1. As2Te2Se (R-3m, rhombohedral): HSE06+D3 V/N 24.7 A^3/atom
2. calcium iodide (P-3m1, trigonal): HSE06+D3 V/N 38.1 A^3/atom
3. antiperovskite Sc3AlC (Pm-3m): DFT-r2SCAN mass density 3.16 g/cm³, energy relative to the most stable decomposition products -145 meV/atom, cohesive energy (E_coh) 5.35 eV per atom, total DOS at the Fermi energy 0.09 per eV per atom
4. rubidium metavanadate (Pbcm, orthorhombic), (010)-oriented surface, on: cation: r2SCAN+U adsorption energy E_ads of CO on a surface metal or metalloid cation -0.22 eV, adsorption energy E_ads of H2O on a surface metal or metalloid cation -0.66 eV, cation-site adsorption energy of CO relative to that of H2O 0.44 eV
5. NdPdCd (P-62m, hexagonal), H at an interstitial site (H_i): DFT-r2SCAN (remark: 4f moments left out) binding energy Eb of one inserted H atom 0.32 eV, volume occupied by a single inserted H atom 3.6 Å³, total magnetic moment of the cell with one extra H atom relative to the pristine cell 0.00 μ_B
6. TiV2N (C2221, orthorhombic): DFT-r2SCAN bulk modulus 209 GPa
7. monoclinic copper germanium sulfide, C at an interstitial site (C_i): the study of a defect (r2SCAN, against HSE06's band edges) formation energy of the defect with the Fermi level at mid-gap, under growth conditions that favour it 4.04 eV, midgap interstitial formation energy E_form relative to the elemental phase 4.04 eV
8. manganese metasilicate (P21/c, monoclinic): r2SCAN+U elongation of the Wulff shape 1.248, Wulff shape flatness 1.22, fractional area of the dominant set of symmetry-equivalent faces on the Wulff polyhedron 54 %, area-weighted mean surface energy from the Wulff construction 0.95 J m-2, E_form (5 nm NP) -2.612 eV per atom, ECS sphericity 0.87
9. GdCuAl4 (Cmcm, orthorhombic): DFT-r2SCAN largest site-resolved magnetic moment 7.13 μ_B, net magnetization 0.00 T, absolute value of the spin polarization at EF 0.00 %, lowest energy among non-FM spin configurations, referenced to FM -22 meV per magnetic atom
10. GdPtAl2 (Cmcm, orthorhombic): DFT-r2SCAN γ (most stable face and termination) 1.33 J m-2, WF of the most easily formed facet in its most stable termination 2.69 eV
11. ZrTiN (Pmmn, orthorhombic): the RPA on formation and cohesion (on r2SCAN's orbitals) (remark: from hcp Zr and hcp Ti) compound formation energy from RPA total energies -1.23 eV per atom
12. ZnSb2F8 (C2/m), (20-1) surface: r2SCAN+rVV10 γ_surf 0.30 J m-2
13. TaV3C2 (Imma), (031) surface: DFT-r2SCAN WF 4.21 eV
14. chalcopyrite lithium aluminum telluride: r2SCAN+rVV10 (remark: no self-trapped carrier was found) EST (hole) 0.00 eV
15. ScAl7C32N16H32Br24 (C2): r2SCAN+D4 heat of formation -0.41 eV per atom
16. magnesium triflate (R-3, rhombohedral): G₀W₀@r2SCAN computed QP gap at the G0W0 level 11.27 eV
17. LiBa4Ta3O12 (Im-3m, cubic): DFT-r2SCAN magnetic moment per atom 0.00 Bohr magnetons per atom
18. La4Ga6O15 (Ima2, orthorhombic): DFT-r2SCAN heat of formation -2.78 eV per atom
19. gallium(III) sulfide (R-3m, rhombohedral), (10-11)-oriented surface: r2SCAN+rVV10 (remark: perhaps lowered by a distortion) γ_surf 0.36 J m-2
20. Mg16CdAl12 (I-43m): DFT-r2SCAN bulk modulus 54 GPa
21. copper niobium selenide (I-42m, tetragonal): DFT-r2SCAN shear modulus μ 16 GPa, modulus of elasticity in tension 45 GPa
22. Zr4Al3 (P6/mmm, hexagonal), (11-21)-oriented surface: DFT-r2SCAN WF 3.81 eV
23. Tm4HfN5 (I4/m, tetragonal), neutral missing N atom (v_N): DFT-r2SCAN (remark: 4f moments left out) vacancy-induced change in total magnetic moment 0.00 μ_B
24. Pd5Se4 (P21/c): RPBE (remark: on (10−2)) Cdl (RPBE) 13.8 μF/cm², PZC (RPBE) 0.42 V
25. NaGdO2 (R-3m, rhombohedral): PBEsol ΔSCF, scaled to measurement estimated lowest 4f→5d absorption energy of Ce³⁺ 2.80 eV
26. Sc4Al2N (I4/mmm, tetragonal): r2SCAN+rVV10 magnetic moment per atom 0.00 Bohr magnetons per atom
27. Ca32MnTi7N32 (P1): r2SCANh heat of formation -1.29 eV per atom
28. Ba4Nb2O9 (P321, trigonal): DFT-r2SCAN EST (hole) 0.894 eV, energy of the self-trapped hole level above the valence band maximum 2.24 eV
29. TiW3B4 (Pmm2, orthorhombic): DFT-r2SCAN heat of formation -0.60 eV per atom
30. Sr6ZrO8 (Fm-3m, cubic), neutral missing O atom (v_O), O-rich: DFT-r2SCAN ΔEf 6.82 eV
31. RhAs2 (P21/c): vdW-DF-cx heat of formation -0.51 eV per atom
32. magnesium orthotellurate (R-3, rhombohedral): DD-r2SCANH with spin-orbit coupling computed energy gap 7.05 eV